Computed values

Ru3Co3Cu2 [Pmm2] / PET-OMat-S (machine-learned potential) / average volume per atom 12.3 Å³ per atom
W2ReS6 [Cm, No. 8] / rev-vdW-DF2 / density of states within about 0.2 eV of the Fermi energy 0.496 states/eV per atom
Ru2Ni3Cu2 [R3m, No. 160], (11-20) surface plane, thickness t = 5.2 Å / PBEsol / work function 4.56 eV
cubic UO2, Cl(O), 1 in every 16 substituted / r²SCAN (remark: doubtful: the cells may be in different spin or electronic states, so their differences needn't come from the stated change) / density of states within about 0.4 eV of the Fermi energy 0.643 states/eV per atom / spin polarisation in the vicinity of the Fermi level 99.89 %
ilmenite-type CaSnO3, Ag(Ca), 1 in every 8 substituted / r2SCAN50 (remark: doubtful) / calculated largest gap near E_F 4.640 eV; vs observed: undoped CaSnO3 (R-3): band gap = 4.4 eV (powder, optical absorption)
Li4HfTi3Rh4Pb4 [P-43m] / r²SCAN / average volume per atom 16.3 Å³ per atom
TaNbSn [I4mm, No. 107], (100) surface plane, thickness t = 7.0 Å / SevenNet-l3i5 (machine-learned potential) / surface energy γ 1.46 J m⁻²
BaSi6 [Cmcm, No. 63], In(Si) (site 2 of 3), 1 in every 36 substituted / PBEsol / substitution energy E_sub 0.44 eV
Ti6IrCu [Pm-3, No. 200] / r²SCAN / density of states within about 0.4 eV of the Fermi energy 1.254 states/eV per atom
In2SnBi2 [C2/m, No. 12] / PBEsol (remark: doubtful) / density of states within about 0.4 eV of the Fermi energy 0.403 states/eV per atom
stannite Ag2CdSnSe4 / r2SCAN+rVV10 / calculated HOMO-LUMO gap 0.134 eV
Hf2S3 [R-3] / PBEsol / density of states within about 0.2 eV of the Fermi energy 0.354 states/eV per atom